FePd5 (Cm) was studied in EAM (force field), where its volume equals 14.3 Å³/atom.
Ta2WMo3C3N3 (P31m, trigonal) was studied in r2SCAN, where its volume equals 10.4 Å³/atom.
Within PBEsol, OsRuP4 (P2_1/c, monoclinic) is found to have a volume of 14.4 Å³/atom.
Within SevenNet-l3i5+D3(BJ) (machine-learned potential), GeSiO4 (Cmmm, orthorhombic) is found to have a volume of 8.6 Å³/atom.
Within MACE-MPA-0 (machine-learned potential), MgZnGeS4 (Imma, orthorhombic) is found to have a volume of 20.0 Å³/atom.
Within PBEsol, NbAs (I4_1md, tetragonal) is found to have a volume of 17.1 Å³/atom. In experiments on it, the volume is 17.39 Å³/atom (diffraction).
Within MACE-MPA-0 (machine-learned potential), rock-salt PbTe is found to have a volume of 35.4 Å³/atom. Experiment gives it a volume of 33.61 Å³/atom (298 K, diffraction).
ilmenite-type LiTaO3 was studied in PBE, where its volume equals 11.6 Å³/atom. Experimentally, LiTaO3 (R3c) has a volume of 10.57 Å³/atom (293 K, diffraction).
Within PBEsol, PdNiGeSi (P2_1/m, monoclinic) is found to have a volume of 13.9 Å³/atom.
Within MACE-MPA-0 (machine-learned potential), L10 NiFe (P4/mmm, tetragonal) is found to have a volume of 11.4 Å³/atom. When it is measured, the volume is 11.49 Å³/atom (diffraction).
Within PET-OMAD-S (machine-learned potential), RhSb2Se8 (P-1, triclinic) is found to have a volume of 23.1 Å³/atom.
SnGe (P-3m1) was studied in r2SCAN, where its volume equals 29.0 Å³/atom.
Within PBE, In2BPAs2 (I-4m2, tetragonal) is found to have a volume of 22.7 Å³/atom.
Within rVV10, galena (PbS) is found to have a volume of 27.4 Å³/atom. Experimentally, it has a volume of 25.91 Å³/atom (150 K, diffraction).
InGa3N2As2 (Fmm2) was studied in PET-OMat-S (machine-learned potential), where its volume equals 18.3 Å³/atom.
beta-quartz GeO2 was studied in SevenNet-l3i5 (machine-learned potential), where its volume equals 16.8 Å³/atom. Measurements on GeO2 (P42/mnm) find a volume of 9.23 Å³/atom (diffraction).